Calculations on Co₂CuAg (P3m1) with EAM (force field) (remark: without LO-TO splitting) yield a highest-frequency Γ mode without LO–TO splitting of 285 1/cm.
With PBE, we obtain for CoNiF4 (Cmmm) (+3.6% biaxial strain in the (001) plane, other dimensions held) an average distance from each atom to its closest neighbor of 2.073 Å, a shortest bond length from Ni to its first coordination sphere of 2.066 Å and a longest center-to-vertex distance in the Ni coordination polyhedron of 2.109 Å.
Calculations on PtCu₅ (Cmmm) (uniaxially strained by +2% along [001]) with LDA yield an electronic density of states near the Fermi level (within about 0.2 eV) of 0.314 states/eV per atom.
With LDA, we obtain for S (P3221) (at 4.5 GPa) a hole effective mass (harmonic mean over directions) of 0.295 m₀.
With LDA, we obtain for rhombohedral Bi₂Se₃ (R-3m) (remark: without LO-TO splitting) a highest-frequency Γ mode without LO–TO splitting of 180 1/cm. In the lab, it shows a highest zone-centre phonon of 177.7 cm⁻¹ (4 K, Raman scattering).
With PBE, we obtain for Li₂ZnMnO₄ (P-6m2) an electronic density of states near the Fermi level (within about 0.2 eV) of 0.493 states/eV per atom, a spin polarization near EF of 99.62 % and a largest local spin magnetic moment μ_spin of 2.908 μ_B.
Calculations on PbSnO₃ (P4mm) with PBEsol yield a mean atomic volume of 13.7 Å^3/atom. Experimentally, PbSnO3 (Fd-3m) has a volume of 15.39 Å³/atom (diffraction).
Calculations on Co₄GeSi₃ (R3) (uniaxially strained by +1% along [1-100]) with PBE yield a unit cell dimension a of 6.379 Å, a cell parameter along the c axis of 7.797 Å, a calculated density of 7.165 g/cm3, an average distance from each atom to its closest neighbor of 2.337 Å, a shortest bond length from Si to its first coordination sphere of 2.324 Å and a longest center-to-vertex distance in the Si coordination polyhedron of 2.813 Å.
Calculations on GaAlBP₃ (C222₁) (applied [010]–[001] shear of +1.5%) with PBE yield a hole effective mass (harmonic mean over directions) of 0.318 m₀, a strain energy of 0.998 meV atom⁻¹ and a shear stress τ of 1.232 GPa.
With PBEsol, we obtain for Cs₄AlVP₄ (I222) (remark: doubtful: the gap is so narrow that the bands may be crossed or inverted) a computed bandgap of 0.11 eV.
Calculations on Hg2SeTe (R3m) with PBE+D3 yield a mean atomic volume of 32.6 Å^3/atom.
With WC, we obtain for WMo₃S₈ (P-6m2) (uniaxially strained by +0.75% along [11-20]) a computed minimum direct energy gap of 1.530 eV.
With r2SCAN, we obtain for Sr3CdIrO6 (R-3c) a largest local spin magnetic moment μ_spin of 0.428 μ_B.
With revPBE+D3, we obtain for Al₃PAs₂ (P3m1) (under an applied pressure of 4 GPa) a computed minimum direct energy gap of 2.433 eV.
With PBE, we obtain for Sn3GeO8 (P3m1) a hole effective mass (harmonic mean over directions) of 3.295 m₀.
Calculations on rock-salt TiC (Fm-3m) with GFN1-xTB (tight binding) yield a K0 of 273 GPa. When it is measured, the bulk modulus is 240 GPa.
With SevenNet-0 (machine-learned potential), we obtain for Ti₄CrN₅ (Immm) a formation energy per atom of -1.50 eV per atom.
Calculations on hcp Pb (P6₃/mmc) with r2SCAN yield a mean atomic volume of 30.9 Å^3/atom. In the lab, it shows a volume of 29.31 Å³/atom (diffraction).
Calculations on C14 Laves phase NbFe₂ (P6₃/mmc) (-4.5% equibiaxial strain in (0001)) with PBEsol (remark: doubtful) yield a mean atomic volume of 11.8 Å^3/atom.
With PBEsol, we obtain for WMoCo6 (P-6m2) (+3.6% shear strain between [1-100] and [0001]) an average distance from each atom to its closest neighbor of 2.439 Å, a shortest bond length from W to its first coordination sphere of 2.476 Å and a longest center-to-vertex distance in the W coordination polyhedron of 2.559 Å.
With rev-vdW-DF2, we obtain for AuBiNH (R3m) a calculated density of 10.94 g/cm3, an average distance from each atom to its closest neighbor of 2.091 Å, a unit cell dimension a of 3.328 Å, a cell parameter along the c axis of 19.98 Å and a mean distance between the gold site and the 3 closest atoms of 1.932 Å.
Calculations on SiO2 (C2) (-0.75% biaxial strain in the (001) plane) with HSE06@PBE yield a computed bandgap of 7.52 eV. As measured, unstrained SiO2 (phase not stated) has a band gap of 9.0 eV (indirect).
Calculations on Zr₃NbN₄ (Cmmm) with PET-MAD-S 1.6 (machine-learned potential) yield a lowest zone-centre optic mode frequency (negative when imaginary) of -76.70 1/cm.
Calculations on CdHgPBr (Pmm2) (under an applied pressure of 6 GPa) with WC yield a computed bandgap of 1.23 eV.
Calculations on B20 PtAl with PBEsol yield a mean atomic volume of 14.4 Å^3/atom.
With PBE+U, we obtain for SrCo₂Re₂O₇ (R32) a formation energy per atom of -1.54 eV per atom.
Calculations on La₃Sc (Imm2) (uniaxially strained by -2.4% along [010]) with MACE-MPA-0 (machine-learned potential) yield a strain energy of 3.919 meV atom⁻¹ and a σ (uniaxial, tension positive) of -1.560 GPa.
Calculations on GaBP₂ (R3m) with LDA yield a K0 of 116 GPa.
Calculations on MgNiTi₄O₈ (F-43m) with PET-OMat-S (machine-learned potential) yield a Voigt–Reuss–Hill shear modulus of 55.09 GPa, a modulus of elasticity (Hill average) of 147.5 GPa, a single-crystal elastic constant C11 of 197.6 GPa, a single-crystal elastic constant C12 of 130.1 GPa, a single-crystal elastic constant C44 of 76.49 GPa and a Poisson's ratio from the Hill-averaged bulk and shear moduli of 0.339.
With PBE, we obtain for Cu₂AlGaO₄ (P-3m1) (-1% equibiaxial strain in (0001)) a unit cell dimension a of 2.919 Å, a cell parameter along the c axis of 11.54 Å, a calculated density of 5.614 g/cm3, an average distance from each atom to its closest neighbor of 1.898 Å, a shortest bond length from Al to its first coordination sphere of 1.940 Å and a longest center-to-vertex distance in the Al coordination polyhedron of 1.940 Å.
With PBEsol, we obtain for cubic InP (F-43m) an energy difference ΔE with respect to the wurtzite phase of -5.17 meV atom⁻¹.
With r2SCAN, we obtain for a nanosheet of Sb₂Se₂Te (under an in-plane biaxial strain of -3%) an ionization potential of 5.35 eV.